Experimentally, PtTe2 (P-3m1) has a plasma energy of 3.43 eV (in the basal plane, at 10 K, from infrared reflectivity, on a single crystal). PtTe2 (platinum ditelluride) (space group P-3m1, No. 164) was studied in optB88-vdW, where its density of states within about 0.2 eV of the Fermi level equals 0.415 states/eV per atom, its mean Fermi velocity equals 5.683 10⁵ m/s, its Drude plasma energy (mean over directions) equals 4.496 eV, its Drude plasma energy (in the basal plane) equals 4.666 eV, its Drude plasma energy (along c) equals 4.133 eV and its resistivity times mean free path, ρλ (mean over directions) equals 17.10 10⁻¹⁶ Ω m². Within LDA, B3Sb2As (space group Imm2, No. 44) (biaxially strained by -0.75% in the (001) plane) is found to have a hole mass (harmonic mean over directions) of 0.230 m_e, an energy relative to the unstrained cell of 1.454 meV/atom and a mean in-plane stress, positive in tension of -1.965 GPa. NiCo2Ir (space group P4/mmm, No. 123) was studied in MACE-MPA-0 (machine-learned potential), where its energy of formation equals 0.08 eV per atom. CuPF4 (space group Cmmm, No. 65) (under 12 GPa) was studied in PBE, where its density of states within about 0.2 eV of the Fermi level equals 0.432 states/eV per atom, its spin polarisation near the Fermi level equals -67.28 % and its largest spin moment on one atom equals 0.216 μB. Ru5Nb4Ti (space group P4/mmm, No. 123) (applied [001]–[100] shear of +1.8%) was studied in LDA, where its density of states within about 0.2 eV of the Fermi level equals 0.995 states/eV per atom, its energy relative to the unstrained cell equals 0.966 meV/atom and its shear stress equals 1.172 GPa. HFeS2 (space group Cmcm, No. 63) was studied in PBEsol (remark: doubtful), where its volume equals 13.3 Å³ per atom. Within PBE+D4, rock-salt lanthanum antimonide (space group Fm-3m, No. 225) is found to have a density of states within about 0.2 eV of the Fermi level of 0.153 states/eV per atom, a mean Fermi velocity of 6.081 10⁵ m/s, a shear modulus (Hill average) of 32.11 GPa, a Young's modulus (Hill average) of 81.15 GPa, an elastic constant C11 of 146.9 GPa and an elastic constant C12 of 12.39 GPa. Within PET-OMat-S (machine-learned potential), Zn5FeTe6 (space group P3m1, No. 156) is found to have a volume of 29.5 Å³ per atom. 1T-hafnium disulphide (space group P-3m1, No. 164) (+3% biaxial strain parallel to (0001), zero out-of-plane strain) was studied in PBE, where its hole mass (harmonic mean over directions) equals 0.746 m_e. GeSi3C3Sn (space group P3m1, No. 156) (biaxially strained by +2% in the (0001) plane) was studied in rev-vdW-DF2, where its density of states within about 0.4 eV of the Fermi level equals 0.126 states/eV per atom, its energy relative to the unstrained cell equals 11.26 meV/atom and its mean in-plane stress, positive in tension equals 6.246 GPa. Within TPSS, WMoO6 (space group P4/n) (+1.5% biaxial strain in the (001) plane) is found to have a volume of 14.4 Å³ per atom. Within LDA, GeZrO3 (space group Amm2, No. 38) is found to have a lowest optical phonon at the zone centre (negative if imaginary) of -231.7 cm⁻¹. Within HSE06, PbMgS2 (space group R3m, No. 160) is found to have a theoretical smallest direct gap of 2.449 eV. Within revTPSS, an isolated sheet of As (arsenic) is found to have a mean electron mass of 0.40 electron masses. ZnSn2CuO4 (space group P4mm, No. 99) was studied in LDA (remark: doubtful: it includes the strain energy of another functional's geometry), where its energy of formation equals -1.07 eV per atom. Within PBE, BiNaSSe (space group I4_1md, No. 109) (biaxially strained by -1% in the (110) plane) (remark: doubtful: the k-points may have missed a band edge, or a crossing of bands) is found to have a mean electron mass of 0.13 electron masses.